DFT results

* ScMg6 intermetallic (space group R-3m): r2SCAN meta-GGA volume 22.7 Å3/atom
* LuRh3B2 (lutetium rhodium boride) (space group P6/mmm), no spin: r2SCAN+rVV10 volume 12.8 Å3/atom
* K2PdTe2 (potassium palladium telluride) (space group Immm): r2SCAN+rVV10 volume 31.9 Å3/atom
* KNaBr2 (potassium sodium bromide) (space group R-3m): r2SCAN+rVV10 volume 30.1 Å3/atom
* LiMgZnAl (space group F-43m): DFT (PBEsol) volume 16.8 Å3/atom
* Zn3SiAs2Se2 (space group P-4m2): HSE06 hybrid DFT volume 22.4 Å3/atom
* SrMgBe2H8 (space group P-3): r2SCAN+rVV10 volume 9.9 Å3/atom
* LaIrSi2 (lanthanum iridium silicide) (space group Cmcm): r2SCAN+rVV10 volume 19.3 Å3/atom
* CsCuSe (space group Cmcm): r2SCAN meta-GGA volume 34.7 Å3/atom
* MgSn3Te4 (magnesium tin telluride) (space group I4/mmm): vdW-DF3-opt2 volume 30.9 Å3/atom
* Mo2CH (space group I4_1/amd): DFT (PBEsol) volume 9.5 Å3/atom
* KLiSeO3 (space group Cc): DFT-LDA volume 15.8 Å3/atom
* OsRhAl2 intermetallic (space group I4/mmm): r2SCAN meta-GGA volume 13.3 Å3/atom
* Ni2ZnAl intermetallic (space group Fm-3m): r2SCAN meta-GGA volume 11.7 Å3/atom
* KDyTi2O6 (potassium dysprosium titanium oxide) (space group Pmc2_1): r2SCAN meta-GGA volume 11.6 Å3/atom
* PbMg(CO3)2 (space group R-3): rev-vdW-DF2 volume 11.8 Å3/atom
* RbSiHF6 (space group P1): r2SCAN meta-GGA volume 13.4 Å3/atom
* SrCu2Si (strontium copper silicide) (space group R-3m): r2SCAN meta-GGA volume 19.5 Å3/atom
* CsNiI3 (cesium nickel iodide) (space group P6_3/mmc): r2SCAN+rVV10 volume 36.6 Å3/atom; vs measured: volume = 36.41 Å³/atom (100 K, diffraction)
* LaPdSi3 (lanthanum palladium silicide) (space group I4mm): r2SCAN meta-GGA volume 18.4 Å3/atom
* CsY3S4 (cesium yttrium sulfide) (space group R-3m): r2SCAN meta-GGA volume 24.9 Å3/atom
* rock-salt HgSe (space group Fm-3m): r2SCAN+rVV10 volume 23.2 Å3/atom; vs measured: HgSe (F-43m): volume = 27.98 Å³/atom (diffraction)
* KNa2Ni2N2 (potassium sodium nickel nitride) (space group Immm): r2SCAN+rVV10 volume 17.4 Å3/atom
* Zr2BN (space group Cmcm): r2SCAN+rVV10 volume 12.8 Å3/atom
* CsBeBr3 (cesium beryllium bromide) (space group R3m): r2SCAN meta-GGA volume 35.4 Å3/atom
* YCuAsI (space group P-3m1): HSE06 hybrid DFT volume 27.5 Å3/atom
* Ge2TeSe (space group P6_3mc): r2SCAN+rVV10 volume 26.0 Å3/atom
* Mn3GeH (space group Pm-3m): r2SCAN meta-GGA volume 11.4 Å3/atom
* germanium telluride (space group Pmc2_1): r2SCAN+D4 volume 28.1 Å3/atom; vs measured: GeTe (Fm-3m): volume = 27.27 Å³/atom (diffraction)
* ThPtBe intermetallic (space group P-6m2): r2SCAN meta-GGA volume 19.7 Å3/atom
* NaMnBeGe2 (sodium manganese beryllium germanide) (space group P4/nmm): r2SCAN meta-GGA volume 17.1 Å3/atom
* BaCa3TiN4 (barium calcium titanium nitride) (space group I4_1/a): r2SCAN meta-GGA volume 17.6 Å3/atom